Calculations on ordered Cs1.5K0.5AuAs (Pm) with r²SCAN+D4 yield a calculated band gap of 1.08 eV. With HSE06, we obtain for ordered EuMgSi0.5Ge0.5 (Pmc2_1) a calculated band gap of 0.00 eV. With PBEsol+DMFT, we obtain for AlB2-type chromium diboride (+1.5% shear strain between [1-100] and [11-20]) a calculated band gap of 0.00 eV. Measurements on unstrained CrB2 (P6/mmm) find a band gap of 0 eV (a metal, no gap). Calculations on Zr2Sn2PtS10 (P-3m1) (at 1.5 GPa) with TASK yield a calculated band gap of 1.04 eV. With r2SCAN, we obtain for Ni2CuIn (P4/mmm) a calculated band gap of 0.00 eV. Calculations on NiIn4 (Pm-3m) with HSE06 yield a calculated band gap of 0.00 eV. With mBEEF, we obtain for ordered Ga0.25Al0.75As0.5P0.25Sb0.25 (Cm) (remark: doubtful: the cell isn't fully relaxed) a calculated band gap of 1.10 eV. Calculations on ordered CuIn0.5Al0.5S2 (I-42m) with r2SCAN yield a calculated band gap of 0.89 eV. With HSE06, we obtain for Al2B3N5 (Imm2) (+2% biaxial strain in the (001) plane) a calculated band gap of 4.45 eV. Calculations on Ca2Y2AgAuTe6 (Amm2) (+1% biaxial strain in the (001) plane) with HSE06 yield a calculated band gap of 1.38 eV. With rVV10, we obtain for PbHgS2 (C2/m) (remark: doubtful: the gap is so narrow that the bands may be crossed or inverted) a calculated band gap of 0.08 eV. With PBEsol+D3, we obtain for KLi2As (R-3m) a calculated band gap of 0.42 eV.